DFT results

compound; space group; case; method; remark; result; experiment
RhC6N6H3; P-31m; +1.2% biaxial strain in the (0001) plane; GLLB-SC; doubtful; conduction-band effective mass 1.94 m₀; -
IrTe6Br3; R-3c, no. 167; -; GLLB-SC; -; calculated lowest direct band-gap energy E_dir 1.882 eV; -
Cu2HfP2; P-3m1; -1.5% biaxial strain in the (0001) plane; DFT (r2SCAN); -; strain perpendicular to the (0001) plane 1.097 %; -
MnGa2Se4; I-4; -; TPSS; -; largest local spin magnetic moment μ_spin 4.294 μB; ordered moment 4.8 μB (for Mn, neutron powder diffraction at 4.2 and 3 K)
ordered Be2MgSe0.5Te2.5; Cm, no. 8; -; DFT (r2SCAN); doubtful; conduction-band effective mass 0.38 m₀; -
CH2ClI; Pna2_1, no. 33; -0.5% isotropic strain within the (001) plane; r²SCAN+D3(BJ); -; harmonic average of the effective mass of holes over crystal directions 2.654 m₀; -
VRbBr3; P6_3/mmc, no. 194; -0.75% [1-100] uniaxial strain; DFT (r2SCAN); -; magnetization M 0.60 Bohr magnetons per atom; -
TaLuO4; Cmc2_1, no. 36; -; DFT (r2SCAN); -; longest Ta bond length in the first coordination shell 2.147 Å; -
SnU; Pm-3m, no. 221; -; OFR2; -; mean atomic volume 25.7 Å3/atom; -
Au7W; Fm-3m, no. 225; -; mBEEF; doubtful: a missing or small moment may come from starting with too little spin, or none; near-Fermi-level density of states (DOS, window half-width ≈ 0.2 eV) 1.079 states/eV per atom; -
Ba4GeTeIBr; Imma; Imma order with 50% unlike pairs; vdW-DF2; -; mean atomic volume 45.8 Å3/atom; -
CaTeF6; C2/m, no. 12; -; optB88-vdW; -; calculated lowest direct band-gap energy E_dir 4.469 eV; -
NiZr3Hf3Sb2; P-62m, no. 189; -; PET-OMat-S (machine-learned potential); -; E_f -0.56 eV/atom; -
Cu2ScLuO2Se2; P4mm, no. 99; under 5 GPa pressure; LC-ωPBE; -; calculated electronic band gap 7.11 eV; -
Al2CoNi2MnTi2; P-4m2, no. 115; -; DFT (r2SCAN); doubtful: it includes the strain energy of another functional's geometry; E_f -0.50 eV/atom; -
Ir3Al; I4/mcm; +2% biaxial strain in the (001) plane; DFT (r2SCAN); -; strain perpendicular to the (001) plane -2.088 %; -
Fe6Mn; C2/m, no. 12; -; SevenNet-l3i5 (machine-learned potential); not the ground state; mean atomic volume 10.8 Å3/atom; -
InCaNaF6; P3, no. 143; -; PET-MAD-S 1.6 (machine-learned potential); -; "elastic modulus C44 51.27 GPa; νH 0.286; isotropic aggregate VP 5.809 km s⁻¹; vt (polycrystal) 3.182 km s⁻¹; θD from elastic constants 467.8 K"; -
NiCo4RhCu2; P4/mmm, no. 123; -; MACE-MPA-0 (machine-learned potential); -; bulk modulus B 183 GPa; -
SnMg3Si2O8; C2/m, no. 12; -1% isotropic strain within the (100) plane; evGW0@PBEsol; -; calculated lowest direct band-gap energy E_dir 4.265 eV; -
SnAgCa4N2; Amm2, no. 38; -; PET-OMAD-S (machine-learned potential); -; "isotropic shear modulus μ (Hill approximation) 28.59 GPa; Hill Young's modulus EH 72.08 GPa; νH 0.261; isotropic aggregate VP 4.590 km s⁻¹; vt (polycrystal) 2.611 km s⁻¹; θD from elastic constants 315.5 K"; -
InBiSSe2; P3m1; -; HSE12s; -; calculated electronic band gap 1.29 eV; -
Ni3Co4Fe3; P3m1, no. 156; -; MACE-MPA-0 (machine-learned potential); -; lowest zone-centre optic mode frequency (negative when imaginary) 37.61 cm⁻¹; -
Hf4C2AsS; P-6m2, no. 187; -0.5% [0001] uniaxial strain; DFT (PBEsol); -; "near-Fermi-level density of states (DOS, window half-width ≈ 0.2 eV) 0.332 states/eV per atom; energy difference ΔE with respect to the unstrained lattice 0.276 meV atom⁻¹; uniaxial stress σ (positive in tension) -1.237 GPa"; -
TiBaSe3; I4/mcm, no. 140; lattice fixed to that of BaZrSe3; DFT (PBEsol); doubtful: the gap is so narrow that the bands may be crossed or inverted; calculated electronic band gap 0.02 eV; unstrained TiBaSe3 (P31c): band gap 0.2 eV (lowest absorption edge in polarised infrared transmission)
tetrataenite (NiFe); -; -; RPA@PBEsol; doubtful: it includes the strain energy of another functional's geometry; E_f -0.10 eV/atom; -
Ni5Pd3Mn2; P4/mmm, no. 123; -; DFT (PBEsol); -; "near-Fermi-level density of states (DOS, window half-width ≈ 0.2 eV) 1.363 states/eV per atom; electron spin polarization in an energy window around EF -12.11 %; largest local spin magnetic moment μ_spin 3.231 μB"; -
Co2Ag2Ru3; Cm; -; hybrid DFT (HSE06); doubtful: it relaxed to a cell whose proportions differ from the given one's by over 8%; calculated electronic band gap 0.00 eV; -
MoWN2; P-6m2; at 10 GPa; DFT (r2SCAN); -; near-Fermi-level density of states (DOS, window half-width ≈ 0.4 eV) 0.524 states/eV per atom; -
Ni5IrTaTi; Pmm2, no. 25; -; DFT (r2SCAN); -; longest Ir bond length in the first coordination shell 2.644 Å; -
MoRh3Co2; P-6m2; -; HLE17; -; magnetization M 0.81 Bohr magnetons per atom; -
In3Cr2Hf3; Immm, no. 71; collinear AFM, moments changing sign from one (110) plane to the next; DFT (r2SCAN); -; "near-Fermi-level density of states (DOS, window half-width ≈ 0.4 eV) 0.709 states/eV per atom; largest local spin magnetic moment μ_spin 3.022 μB"; -